Calculated properties

| Crystal | Space group | Case | Theory | Remark | Result | observed |
|---|---|---|---|---|---|---|
| anion-substituted WZ Al0.75Sc0.25N ([As] = 4.17% of anions) | - | zero external stress, random alloy modelled by one Al36Sc12N46As2 SQS | DFT-LDA | not checked against measurements | unit-cell edge length a 3.235 angstrom; c 4.992 angstrom | - |
| layered hexagonal GaN co-doped with 33.3 cat% Mg and 16.7 cat% Ta, held flat | - | zero external stress, random alloy modelled by one Ga24Mg16Ta8N48 SQS | DFT-LDA | not checked against measurements | unit-cell edge length a 3.447 angstrom; c 4.388 angstrom | - |
| wurtzite AlN with Ga on 33.3% of the cation sites | - | stress-free, one quasi-random Al32Ga16N48 cell | r2SCAN meta-GGA | - | unit-cell edge length a 3.131 angstrom; c 5.056 angstrom | - |
| rs-Ga0.75Sc0.25N with 8.33 cation% Gd | - | zero external stress, random alloy modelled by one Ga32Sc12Gd4N48 SQS | DFT-LDA | not checked against measurements | unit-cell edge length a 4.339 angstrom | - |
| Ta3Sb | Pm-3n | - | r2SCAN meta-GGA | - | lattice parameter along the a axis 5.269 angstrom | a = 5.265 Å (diffraction) |
| wurtzite ZnO containing 50 at.% magnesium relative to total cations | - | (0001)-oriented film at -2% biaxial strain, single Zn24Mg24O48 special quasirandom structure | DFT (PBEsol) | not checked against measurements | unit-cell edge length a 3.190 angstrom; c 5.264 angstrom | - |
| random wurtzite Ga0.833Al0.167N alloy | - | - | r2SCAN meta-GGA | - | unit-cell edge length a 3.170 angstrom; lattice constant c 5.154 Å; ⟨d(Al-N)⟩ 1.896 angstrom; ⟨d(Ga-N)⟩ 1.947 angstrom | - |
| zb-GaN:Ge with Ge on 6.25% of cation sites and compensating cation vacancies on 2.08% | - | zero external stress, random alloy modelled by one Ga44Ge3N48 SQS | DFT (PBEsol) | not checked against measurements | unit-cell edge length a 4.495 angstrom | - |